Calculated properties

Task: estimate the DFT (PBE) result for Ni4In3Al3 (P2/m).
Answer: atomic volume 16.1 Å3/atom

Q: What does DFT (PBE) give for Hf4ZrC4O (R3m) (+0.8% uniaxial strain along [1-100])?
A: The atomic volume is 12.6 Å3/atom.

Task: estimate the PBE+D3(BJ) result for CaCdBr4 (P2/m) (+1.5% uniaxial strain along [001]).
Answer: lattice parameter along the a axis 6.269 Å, cell length b 4.082 Å, lattice parameter c 7.177 Å, mass density 4.269 g/cm^3, mean nearest-neighbour (NN) spacing 2.827 Å and shortest Ca–X distance (X in the first shell) 2.879 Å

Q: What does MACE-MPA-0 (machine-learned potential) give for FePt (R-3m)?
A: The atomic volume is 14.2 Å3/atom.
Experimentally, FePt (P4/mmm) has a volume of 13.80 Å³/atom (diffraction).

Task: estimate the PET-MAD-S 1.6 (machine-learned potential) result for W2Mo (Cmme) (+2.4% biaxial strain in the (001) plane).
Answer: atomic volume 16.4 Å3/atom

Q: What does DFT (PBEsol) give for niobium dioxide (NbO2) (I4_1/a)?
A: The calculated bandgap is 0.20 eV.
Experimentally, NbO2 (distorted rutile (low-temperature tetragonal), I41/a) has a band gap of 0.57 eV (film, 20 nm, FTIR reflectance and transmittance).

Q: What does r2SCAN meta-GGA give for Sr2HfTiO6 (Pmm2) (+1.5% biaxial strain in the (001) plane) (remark: doubtful)?
A: The electron band mass is 1.17 m₀.

Q: What does r²SCAN+D3(BJ) give for β-bismuth monoiodide (C2/m)?
A: The electron band mass is 0.20 m₀.
In the lab, BiI (C2/m) shows an electron mass of 0.15 m_e (2.6e+18 carriers per cm³, in the basal plane, Shubnikov-de Haas cyclotron mass).

Q: What does Stillinger-Weber (force field) give for Zn4S3Te (Cm)?
A: The bulk modulus K is 86 GPa.

Task: estimate the DFT-LDA result for hexagonal gallium phosphide (-0.75% biaxial strain in the (0001) plane).
Answer: calculated bandgap 1.30 eV
In experiments on GaP (P63mc), the band gap is 2.19 eV (nanostructure, film, 10 K, photoluminescence excitation).

Q: What does PBE0@PBE give for Ga2SeS (P-6m2)?
A: The calculated bandgap is 2.54 eV.

Q: What does optB86b-vdW+U give for InGaO2 (P4mm)?
A: The calculated bandgap is 0.00 eV.

Q: What does DFT (PBEsol) give for InGaN2 (P-4m2)?
A: The isotropic shear modulus μ (Hill approximation) is 73.88 GPa, the Hill-averaged Young's modulus is 191.8 GPa, the elastic stiffness c11 is 282.2 GPa, the elastic stiffness c12 is 60.49 GPa and the elastic stiffness c13 is 130.1 GPa.

Task: estimate the rSCAN result for PdTeSe (P3m1) (+3% biaxial strain in the (0001) plane, other dimensions held) (remark: doubtful).
Answer: average v_F 5.770 10⁵ m/s

Q: What does DFT (PBE) give for δ-titanium hydride (Fm-3m)?
A: The atomic volume is 7.2 Å3/atom.
Measurements on it find a volume of 7.42 Å³/atom (diffraction).

Q: What does r2SCAN meta-GGA give for Li14MnFeO9 (P1)?
A: The net magnetization is 0.36 Bohr magnetons per atom.

Q: What does PBE0 give for geikielite (MgTiO3) (R-3)?
A: The calculated smallest valence-to-conduction band gap at the same k-point is 5.967 eV.
Experimentally, it has a band gap of 3.7 eV (geikielite).

Q: What does AM05 give for rocksalt sodium iodide?
A: The atomic volume is 34.2 Å3/atom.
When NaI (Fm-3m) is measured, the volume is 33.90 Å³/atom (diffraction).

Task: estimate the rev-vdW-DF2 result for alpha-Bi2SeO5 (-4.5% biaxial strain in the (100) plane).
Answer: electron band mass 0.77 m₀

Q: What does PET-OMat-S (machine-learned potential) give for Sc2TlBi3 (P-6m2) (remark: without LO-TO splitting)?
A: The maximum zone-center phonon frequency (no LO-TO splitting) is 186 cm-1.

Task: estimate the r2SCAN meta-GGA result for thallium hexachlorostannate (Tl2SnCl6) (Fm-3m).
Answer: electron band mass 0.48 m₀

Task: estimate the DFT (PBEsol) result for K2SnGeCl6 (Pm).
Answer: atomic volume 29.4 Å3/atom

Task: estimate the MACE-MPA-0 (machine-learned potential) result for akimotoite (MgSiO3) (R-3).
Answer: isotropic shear modulus μ (Hill approximation) 116.6 GPa, Hill-averaged Young's modulus 290.9 GPa, elastic stiffness c11 412.1 GPa, elastic stiffness c12 141.8 GPa, elastic stiffness c13 74.75 GPa and elastic stiffness c33 338.0 GPa
Experimentally, it has a shear modulus of 132 GPa (ilmenite, 298 K, Voigt-Reuss-Hill average), a C11 of 472 GPa (ilmenite, single crystal), a C12 of 168 GPa (ilmenite, single crystal), a C13 of 70 GPa (ilmenite, single crystal) and a C33 of 382 GPa (ilmenite structure, 298 K). Experimentally, MgSiO3 (phase not stated) has a Young's modulus of 90 GPa (ceramic).

Task: estimate the PBE+D3(BJ) result for Sn3GeS2Se6 (P-3m1) (-0.8% biaxial strain in the (0001) plane).
Answer: atomic volume 23.8 Å3/atom